Calculations on Cs3Au3P2 [Cmce] with r2SCAN+rVV10 yield a volume of 32.5 Å³ per atom.

In experiments on WCoB (Pnma), the volume is 10.20 Å³/atom (diffraction). With GGA-PBE, we obtain for WCoB [Pnma] a volume of 10.3 Å³ per atom.

Calculations on MnNiP [F-43m] with GGA-PBE yield a volume of 13.6 Å³ per atom.

With r2SCAN+rVV10, we obtain for Rb2NaCuCl6 [I4/mmm] (spin-unpolarized) a volume of 25.7 Å³ per atom.